DFT results

[DFT-PBE] Cu2SnS3 (Cc): mean atomic volume = 20.7 A^3/atom [experiment: volume = 20.11 Å³/atom (diffraction)]
[MACE-MPA-0 (machine-learned potential)] C15 CaPd2 (Fd-3m), at 12 GPa: mean atomic volume = 17.4 A^3/atom
[PET-OMat-S+D3(BJ) (machine-learned potential)] ordered Ga0.5Al0.5As0.5Sb0.5 (Pmm2), under uniaxial strain of -0.75% in the [100] direction: E(ε) − E(0) = 0.432 meV/atom, longitudinal stress in uniaxial tension (+) or compression (−) = -0.705 GPa
[rVV10] α-SnS (Pnma), +2.4% biaxial strain in the (100) plane: mean atomic volume = 26.7 A^3/atom [experiment: unstrained SnS (Pnma): volume = 24.54 Å³/atom (diffraction)]
[DFT (LDA)] PbSi5Ge6 (P3m1), under uniaxial strain of +3% in the [0001] direction: density of states N(E) averaged over approximately E_F ± 0.4 eV = 0.153 states/eV per atom
[DFT-PBEsol] K2TaSbO6 (Fm-3m): mean atomic volume = 12.5 A^3/atom
[optB88-vdW] In8Te3Se3S2 (P3m1), +1.2% uniaxial strain along [1-100]: E(ε) − E(0) = 0.713 meV/atom, longitudinal stress in uniaxial tension (+) or compression (−) = 0.553 GPa
[DFT-PBEsol] ZrSi7C8 (Pm) (remark: without LO-TO splitting): highest-frequency Γ mode without LO–TO splitting = 879 cm⁻¹
[DFT-PBEsol] InB3N2As2 (R3m), pressurized to 4 GPa: a = 3.231 Å, cell length c = 31.75 Å, ρ = 5.641 g/cm^3, average nearest-neighbor distance ⟨d_NN⟩ = 1.758 Å, shortest As nearest-neighbour distance = 1.996 Å, distance from arsenic to the furthest atom in its first coordination sphere = 2.039 Å
[GFN1-xTB (tight binding)] ordered Ge0.5Si2.5N4 (I-4), -2% (110) biaxial strain (remark: doubtful): hole effective mass m_h* harmonically averaged over directions = 2.466 m₀
[DFT-PBEsol] ordered CrS0.5Se0.5 (P3m1), fixed Mn2SSe cell: net spin moment = 2.00 μB per atom
[DFT-PBE] PdPt2Ni (Pmmm): mean atomic volume = 14.5 A^3/atom
[DFT-PBEsol] SnHgBi4Te8, sheet (remark: doubtful): valence band maximum below the vacuum level = 5.21 eV
[DFT-PBE] HfTlAlAs2 (P-4m2): mean atomic volume = 28.0 A^3/atom
[hybrid DFT (HSE06)] zinc-blende CdS (F-43m), -1% uniaxial strain along [111]: theoretical direct band gap = 1.730 eV [experiment: unstrained CdS (sphalerite, F-43m): band gap = 2.42 eV (298 K)]
[PET-OMat-S (machine-learned potential)] Ni2Al5 (R-3m), -0.8% (0001) biaxial strain: E(ε) − E(0) = 1.249 meV/atom, average in-plane stress (tensile positive) = -1.753 GPa
[DFT-PBE] RbAlO2 (Fd-3m), +3% (110) biaxial strain: conduction-band effective mass = 0.39 m₀
[DFT-PBEsol] Ga4As3Bi (Pmm2): min. optical phonon freq. at Γ (imag. as negative) = 36.66 cm⁻¹
[PBEsol+D3] MgCd3Zn2Te6 (P3m1), +2% (0001) biaxial strain: theoretical VBM–CBM gap = 1.02 eV
[DFT (LDA)] Li2CdSiSe4 (I-4), +2.4% (001) biaxial strain: conduction-band effective mass = 0.23 m₀
[DFT-PBE] Ru2FeNi (C2/m), -1.2% (001) biaxial strain: net spin moment = 0.52 μB per atom
[DFT (r2SCAN)] YLaAl2O6 (P2_1/c): theoretical direct band gap = 3.998 eV
[DFT-PBE] Na3Cl2I (P-3m1), +0.8% biaxial strain in the (0001) plane: static relative permittivity = 7.7
[SevenNet-0 (machine-learned potential)] Cs2AuCuO2 (C2/m): formation energy = -0.94 eV per atom